## hcp Hf
DFT-PBEsol results
remark: without LO-TO splitting
top optical phonon: 102 cm⁻¹

## HfSi$_{4}$C$_{5}$ (#160)
GFN1-xTB (tight binding) results
remark: without LO-TO splitting
top optical phonon: 854 cm⁻¹

## RbCl (Pm-3m), -1% biaxial strain in the (110) plane
DFT-PBEsol results
remark: without LO-TO splitting
top optical phonon: 112 cm⁻¹
experimental value: RbCl (Fm-3m): highest zone-centre phonon = 118 cm⁻¹ (film, far-infrared transmission)

## rock salt KBr (#225)
WC results
remark: without LO-TO splitting
top optical phonon: 108 cm⁻¹
experimental value: KBr (Fm-3m): highest zone-centre phonon = 115 cm⁻¹ (film, far-infrared transmission)